HSE06@PBE predicts that the (10-10) surface of InGa5As6 in P31m (12.1 Å film) has a calculated minimum vertical band gap of 1.784 eV. HSEsol predicts that ordered In₀.₂Ga₀.₈As in R3m has a calculated minimum vertical band gap of 0.757 eV. In experiments on In0.2Ga0.8As (alloy, F-43m), the band gap is 1.13 eV (film, 300 K, direct; epitaxial single crystal on (100) GaAs, n = 1e17-1e18 cm-3, electroreflectance). HSE06@PBE gives a sheet of Bi2SSeTe in R3m (3 layers) a calculated minimum vertical band gap of 0.508 eV. HSE06@PBE gives the (100) surface of GeSiO4 in Pmn21 (4.2 Å film) a calculated minimum vertical band gap of 1.943 eV. HSE06@PBE gives beta-Si₃N₄ in P6₃/m a calculated minimum vertical band gap of 5.993 eV. In the lab, Si3N4 (c (cubic), Fd-3m) shows a band gap of 4.8 eV. GGA-PBE gives the (001) surface of GeO2 in C2/m (6.4 Å film) a calculated minimum vertical band gap of 1.831 eV. Measurements on bulk GeO2 (rutile, P42/mnm) find a band gap of 4.6 eV (single crystal, spectroscopic ellipsometry). GGA-PBE predicts that the ordered Ga₀.₇₅In₀.₂₅N(010) surface in Cm (5.0 Å slab) has a calculated minimum vertical band gap of 0.795 eV. As measured, Ga0.75In0.25N (alloy, wurtzite, P63mc) has a band gap of 2.71 eV (film, spectroscopic ellipsometry). PBE+D3(BJ) gives a sheet of GaGeTe in R-3m (1 layer) a calculated minimum vertical band gap of 0.977 eV. GGA-PBEsol predicts that the (001) surface of ZnWO4 in P2/c (7.5 Å film) has a calculated minimum vertical band gap of 2.759 eV. revPBE+D3(BJ) predicts that an atomically thin sheet of InSbSeTe₂ in R3m (layer count 2) has a calculated minimum vertical band gap of 0.818 eV. HSE06+D3(BJ) predicts that an atomically thin sheet of BiSbBr₆ in C2 (layer count 2) has a calculated minimum vertical band gap of 3.176 eV. DFT-LDA predicts that BiScLi₂S₄ in C2/m has a calculated minimum vertical band gap of 1.720 eV. GGA-PBE gives the (100) surface of Ga6P3Sb2As in C2 (6.1 Å film) a calculated minimum vertical band gap of 0.537 eV. HSE06@PBE predicts that an atomically thin sheet of brucite MgH₂O₂ (layer count 1) has a calculated minimum vertical band gap of 4.958 eV. rVV10 predicts that an atomically thin sheet of WTe₂ in R3m (layer count 3) has a calculated minimum vertical band gap of 0.891 eV. PBE+D3(BJ) predicts that an atomically thin sheet of ordered InSe₀.₅S₀.₅ in P3m1 (layer count 1) has a calculated minimum vertical band gap of 1.854 eV. GGA-PBE gives a (001)-oriented surface of cerussite (PbCO₃) in Pnma (17.1 Å slab) a calculated minimum vertical band gap of 3.241 eV. In experiments on bulk PbCO3 (Pnma), the band gap is 4.4 eV. GGA-PBE predicts that the (010) surface of GaNbO4 in Cmmm (13.4 Å film) has a calculated minimum vertical band gap of 1.924 eV. HSE06@PBE predicts that an atomically thin sheet of BiLiBr₄ in C2/m (layer count 2) has a calculated minimum vertical band gap of 3.522 eV. DFT-LDA gives a sheet of SbAsI6 in R3 (2 layers) a calculated minimum vertical band gap of 2.054 eV. HSE06@PBE gives the pyrite-type RuSe₂(001) surface (5.9 Å slab) a calculated minimum vertical band gap of 1.203 eV. WC predicts that scheelite-type WPbO₄ has a calculated minimum vertical band gap of 3.187 eV. In experiments on WPbO4 (I41/a), the band gap is 3.9 eV (scheelite). HSE predicts that 2H-SnS₂ has a calculated minimum vertical band gap of 2.689 eV. Measurements on it find a smallest direct gap of 2.88 eV (optical measurement). HSE06@PBE gives the Zn₂MgTe₃(100) surface in Imm2 (4.4 Å slab) a calculated minimum vertical band gap of 3.375 eV.